DFT results

CoPdGe2Si2 [R-3m] by r²SCAN+rVV10 => density of states within about 0.2 eV of the Fermi energy 0.247 states/eV per atom
PtNi5Sn2 [I4/mmm] by MS0 (remark: doubtful: the average over energy may be far from the value at the Fermi level itself, and can even change the other way) => density of states within about 0.2 eV of the Fermi energy 0.563 states/eV per atom
ordered Sn0.5Si2.5C [Amm2, No. 38] by GGA-PBEsol => density of states within about 0.2 eV of the Fermi energy 0.229 states/eV per atom
hexagonal Mn3Ge by r²SCAN-L => density of states within about 0.2 eV of the Fermi energy 0.589 states/eV per atom, spin polarization near the Fermi level -18.02 %, maximum local spin moment 3.231 Bohr magnetons; vs measured: ordered moment 2.4 μB (D0_19, for Mn, 77 K, composition Mn3.4Ge)
C38-type manganese aluminum germanide, +1% uniaxial deformation along [001] by r²SCAN-L => density of states within about 0.2 eV of the Fermi energy 0.341 states/eV per atom, spin polarization near the Fermi level 29.33 %, maximum local spin moment 2.284 Bohr magnetons; vs measured: unstrained MnAlGe (P4/nmm): ordered moment 1.4 μB (powder, for Mn, neutron diffraction)
RhTeS2 [C2/m, No. 12], +0.8% (001) biaxial strain by r²SCAN => density of states within about 0.2 eV of the Fermi energy 0.298 states/eV per atom, average vF 6.092 10⁵ m/s, strain energy Es 1.532 meV atom⁻¹, direction-averaged in-plane stress σip (positive for tension) 1.391 GPa
Si2Te3 (silicon telluride) [R-3m, No. 166], with the lattice vectors of Ge2Te3 by PBEsol+SOC => density of states within about 0.2 eV of the Fermi energy 0.470 states/eV per atom
HfTi2N2 [Immm, No. 71] by MS-B86bl => density of states within about 0.2 eV of the Fermi energy 0.399 states/eV per atom
Cd3Cu [Pmm2] by r²SCAN+D4 => density of states within about 0.2 eV of the Fermi energy 0.231 states/eV per atom, average vF 13.32 10⁵ m/s
HfTaNbC2 [Imm2, No. 44] by optB88-vdW => density of states within about 0.2 eV of the Fermi energy 0.308 states/eV per atom
La2Rh3Zn [R-3m, No. 166] by r²SCAN => density of states within about 0.2 eV of the Fermi energy 0.450 states/eV per atom, free-carrier plasma energy averaged over all directions 3.908 eV, ab-plane unscreened plasma frequency 3.743 eV, c-axis Drude plasma frequency 4.219 eV, ρ × λ (directional average) 16.28 10⁻¹⁶ Ω m², basal-plane ρλ 17.39 10⁻¹⁶ Ω m²
Hf2TaC2 [R-3m, No. 166], with the lattice vectors of Hf2ZrC2 by HSE06 => density of states within about 0.2 eV of the Fermi energy 0.541 states/eV per atom
SrScPt2Ga4 [Amm2, No. 38] by HSE06 => density of states within about 0.2 eV of the Fermi energy 0.429 states/eV per atom
Zr2ZnN [R-3m] by GGA-PBEsol => density of states within about 0.2 eV of the Fermi energy 0.592 states/eV per atom, average vF 3.321 10⁵ m/s, GH 58.92 GPa, Hill-averaged Young's modulus 154.3 GPa, elastic stiffness coefficient c11 268.3 GPa, elastic stiffness coefficient c12 65.94 GPa
HfZrHgIn [I4/mmm, No. 139], at a pressure of 15 GPa by rMS-RPBEl => density of states within about 0.2 eV of the Fermi energy 0.669 states/eV per atom
CsF2 [I4/mmm, No. 139] by HISS => density of states within about 0.2 eV of the Fermi energy 0.354 states/eV per atom, average vF 6.463 10⁵ m/s